First-principles data

Sr$_2$Hg$_4$CdIn (R-3m, No. 166) / DFT (PBEsol) / lattice constant a 5.221 Å / lattice constant c 25.73 Å / density 9.880 g/cm³ / mean distance to the nearest neighbour 3.181 Å / shortest distance from In to its first shell of neighbours 3.212 Å / longest distance from In to its first shell of neighbours 3.692 Å
LiNbSe$_3$ (R-3c, No. 167), at 4 GPa / DFT (r2SCAN) / lattice constant a 6.680 Å / lattice constant c 16.61 Å / density 5.228 g/cm³ / mean distance to the nearest neighbour 2.470 Å / shortest distance from Li to its first shell of neighbours 2.454 Å / longest distance from Li to its first shell of neighbours 2.454 Å
Pt$_3$Cu$_2$Hg$_3$ (P4mm, No. 99), +0.5% biaxial strain in the (001) plane / DFT (PBEsol) / lattice constant a 4.079 Å / lattice constant c 7.816 Å / density 16.78 g/cm³ / mean distance to the nearest neighbour 2.718 Å / shortest distance from Hg to its first shell of neighbours 2.801 Å / longest distance from Hg to its first shell of neighbours 3.124 Å
Bi2Te2Se (R3m) / PBE+D3(BJ) / lattice constant a 4.309 Å / lattice constant c 29.52 Å / density 7.893 g/cm³ / mean distance to the nearest neighbour 3.023 Å / shortest distance from Bi to its first shell of neighbours 2.909 Å / longest distance from Bi to its first shell of neighbours 3.264 Å [experimental value: Bi2Te2Se (kawazulite, R-3m): density = 8.08 g/cm³ (calculated from X-ray cell)]
Li$_3$AgB$_4$C$_4$ (P2/m, No. 10) / DFT (PBE) / lattice constant a 4.801 Å / lattice constant b 2.770 Å / lattice constant c 7.590 Å / density 3.621 g/cm³ / mean distance to the nearest neighbour 1.870 Å / β of the conventional cell 91.87 °
GaAlB3N5 (R3m) / DFT (PBEsol) / lattice constant a 2.800 Å / lattice constant c 34.57 Å / density 4.225 g/cm³ / mean distance to the nearest neighbour 1.624 Å / shortest distance from Ga to its first shell of neighbours 1.829 Å / longest distance from Ga to its first shell of neighbours 1.892 Å
Li4SbNi3O8 (R-3m) / PBE+U / lattice constant a 5.981 Å / lattice constant c 14.61 Å
Fe4Pt3Pd (Cmmm) / DFT (PBE) / lattice constant a 5.446 Å / lattice constant b 10.88 Å / lattice constant c 3.765 Å / density 13.62 g/cm³ / mean distance to the nearest neighbour 2.691 Å / shortest distance from Pd to its first shell of neighbours 2.697 Å
TiWO$_5$ (Amm2, No. 38), +1.5% biaxial strain in the (010) plane / DFT (LDA) / lattice constant a 3.798 Å / lattice constant b 3.749 Å / lattice constant c 12.74 Å / density 5.706 g/cm³ / mean distance to the nearest neighbour 1.885 Å / shortest distance from O to its first shell of neighbours 1.810 Å
GdPdGa (Pbcm, No. 57) / PBE+U / lattice constant a 5.487 Å / lattice constant b 7.955 Å / lattice constant c 5.639 Å
Y$_4$Sc$_3$InN$_8$ (P2/m, No. 10), +2% uniaxial strain along [001] / DFT (PBEsol) / lattice constant a 5.708 Å / lattice constant b 3.314 Å / lattice constant c 11.21 Å / density 5.697 g/cm³ / mean distance to the nearest neighbour 2.317 Å / shortest distance from N to its first shell of neighbours 2.269 Å
Cr$_2$HfTiN$_4$ (P2/m, No. 10) / DFT (PBE) / lattice constant a 5.066 Å / lattice constant b 3.086 Å / lattice constant c 5.326 Å / density 8.232 g/cm³ / mean distance to the nearest neighbour 2.112 Å / β of the conventional cell 110.6 °
SrGa$_2$ (P6/mmm, No. 191) / DFT (PBEsol) / lattice constant a 4.291 Å / lattice constant c 4.712 Å / density 5.018 g/cm³ / mean distance to the nearest neighbour 2.791 Å [experimental value: a = 4.344, c = 4.732 Å (AlB2 type)]
Co$_2$Ni$_2$SiGe$_3$ (Pm, No. 6) / DFT (PBEsol) / lattice constant a 5.265 Å / lattice constant b 3.271 Å / lattice constant c 5.842 Å / density 7.943 g/cm³ / mean distance to the nearest neighbour 2.298 Å / β of the conventional cell 90.10 °
RhCuAl (P3m1, No. 156), at 9 GPa / DFT (r2SCAN) / lattice constant a 2.718 Å / lattice constant c 5.972 Å / density 8.408 g/cm³ / mean distance to the nearest neighbour 2.490 Å / mean distance from the Rh site to its 12 nearest neighbours 2.634 Å
Ti$_2$Nb$_5$ (C2/m, No. 12), -2% biaxial strain in the (001) plane / DFT (PBE) / lattice constant a 18.62 Å / lattice constant b 4.540 Å / lattice constant c 2.921 Å / density 7.568 g/cm³ / mean distance to the nearest neighbour 2.776 Å / shortest distance from Nb to its first shell of neighbours 2.743 Å
Ba$_3$ZrTi$_2$O$_9$ (Pmm2, No. 25), -1% uniaxial strain along [001] / DFT (PBEsol) / lattice constant a 4.061 Å / lattice constant b 12.06 Å / lattice constant c 4.086 Å / density 6.166 g/cm³ / mean distance to the nearest neighbour 2.115 Å / shortest distance from Ti to its first shell of neighbours 1.838 Å
Sr$_2$TiMnO$_6$ (P4/mmm, No. 123), +2.4% uniaxial strain along [110] / DFT (PBEsol) (remark: not the ground state) / lattice constant a 3.885 Å / lattice constant c 7.595 Å / density 5.420 g/cm³ / mean distance to the nearest neighbour 2.064 Å / shortest distance from Ti to its first shell of neighbours 1.943 Å / longest distance from Ti to its first shell of neighbours 1.944 Å
AlGa$_3$B$_4$N$_4$P$_4$ (P-6m2, No. 187), +2% biaxial strain in the (0001) plane / PBE+D3(BJ) / lattice constant a 6.505 Å / lattice constant c 6.658 Å / density 3.127 g/cm³ / mean distance to the nearest neighbour 1.871 Å / shortest distance from Ga to its first shell of neighbours 1.887 Å / longest distance from Ga to its first shell of neighbours 1.892 Å
orthorhombic PtSi, +2% uniaxial strain along [010] / DFT (PBEsol) / lattice constant a 5.551 Å / lattice constant b 3.680 Å / lattice constant c 5.867 Å / density 12.37 g/cm³ / mean distance to the nearest neighbour 2.418 Å / shortest distance from Pt to its first shell of neighbours 2.418 Å [experimental value: PtSi (Pnma): a = 5.61, b = 3.6, c = 5.95 Å (powder, X-ray diffraction, on the paper's own axes); unstrained PtSi (MnP type, Pnma): density = 12.394 g/cm³ (X-ray density)]
RbLiTa2O6 (Amm2) / DFT (PBE) / lattice constant a 7.974 Å / lattice constant b 5.677 Å / lattice constant c 5.793 Å / density 6.969 g/cm³ / mean distance to the nearest neighbour 2.023 Å / shortest distance from Li to its first shell of neighbours 1.944 Å
FeAl$_2$F$_9$ (P-3m1, No. 164), -2% biaxial strain in the (0001) plane / DFT (PBE) / lattice constant a 5.183 Å / lattice constant c 6.646 Å / density 3.015 g/cm³ / mean distance to the nearest neighbour 1.830 Å / shortest distance from Fe to its first shell of neighbours 1.942 Å / longest distance from Fe to its first shell of neighbours 1.942 Å
L10 TiGa (P4/mmm), -2.4% biaxial strain in the (001) plane / DFT (PBEsol) / lattice constant a 2.713 Å / lattice constant c 3.996 Å / density 6.639 g/cm³ / mean distance to the nearest neighbour 2.713 Å / shortest distance from Ga to its first shell of neighbours 2.713 Å / longest distance from Ga to its first shell of neighbours 2.770 Å
Lu$_2$AuAlSe$_5$ (P3m1, No. 156), at 2 GPa / rev-vdW-DF2 / lattice constant a 3.922 Å / lattice constant c 15.41 Å / density 7.836 g/cm³ / mean distance to the nearest neighbour 2.670 Å / shortest distance from Se to its first shell of neighbours 2.593 Å / longest distance from Se to its first shell of neighbours 2.955 Å
LiMgIn$_2$ (F-43m, No. 216) / DFT (PBEsol) / lattice constant a 7.052 Å / density 4.941 g/cm³ / mean distance to the nearest neighbour 3.054 Å
Sr$_3$SiS (P3m1, No. 156), at 2 GPa / DFT (PBEsol) / lattice constant a 4.752 Å / lattice constant c 7.673 Å / density 3.575 g/cm³ / mean distance to the nearest neighbour 3.003 Å
MgZnO$_2$ (P3m1, No. 156), +0.5% biaxial strain in the (0001) plane / DFT (PBE) / lattice constant a 3.314 Å / lattice constant c 10.38 Å / density 4.093 g/cm³ / mean distance to the nearest neighbour 2.000 Å / shortest distance from Zn to its first shell of neighbours 2.006 Å / longest distance from Zn to its first shell of neighbours 2.024 Å
Cu$_4$SbAs (P4mm, No. 99) / DFT (PBE) / lattice constant a 3.935 Å / lattice constant c 6.038 Å / density 8.006 g/cm³ / mean distance to the nearest neighbour 2.549 Å / shortest distance from Cu to its first shell of neighbours 2.534 Å / longest distance from Cu to its first shell of neighbours 2.784 Å
CuI (P3m1, No. 156), -2% biaxial strain in the (0001) plane / r2SCAN+D3(BJ) / lattice constant a 4.015 Å / lattice constant c 21.72 Å / density 6.258 g/cm³ / mean distance to the nearest neighbour 2.586 Å / shortest distance from I to its first shell of neighbours 2.585 Å / longest distance from I to its first shell of neighbours 2.648 Å [experimental value: unstrained CuI (F-43m): density = 5.62 g/cm³ (288 to 298 K)]
FeCr2Se4 (C2/m), +1.5% biaxial strain in the (010) plane / DFT (LDA) / lattice constant a 12.29 Å / lattice constant b 3.196 Å / lattice constant c 5.997 Å / density 7.441 g/cm³ / mean distance to the nearest neighbour 2.351 Å / shortest distance from Se to its first shell of neighbours 2.332 Å [experimental value: unstrained FeCr2Se4 (monoclinic, NiAs-related, C2/m): density = 5.71 g/cm³ (X-ray)]
TlBiS$_2$ (R-3m, No. 166), +0.75% biaxial strain in the (0001) plane / DFT (PBE) / lattice constant a 4.187 Å / lattice constant c 22.17 Å / density 7.066 g/cm³ / mean distance to the nearest neighbour 2.963 Å / shortest distance from Tl to its first shell of neighbours 3.229 Å / longest distance from Tl to its first shell of neighbours 3.229 Å [experimental value: unstrained TlBiS2 (rhombohedral, R-3m): a = 4.15 Å (hexagonal axes)]
BC8 Ge / DFT (r2SCAN) / lattice constant a 6.965 Å / density 5.712 g/cm³ / mean distance to the nearest neighbour 2.430 Å / shortest distance from Ge to its first shell of neighbours 2.430 Å / longest distance from Ge to its first shell of neighbours 2.508 Å [experimental value: a = 6.932 Å, density = 5846 kg/m³ (δ, cubic, metastable, decompressed from high pressure)]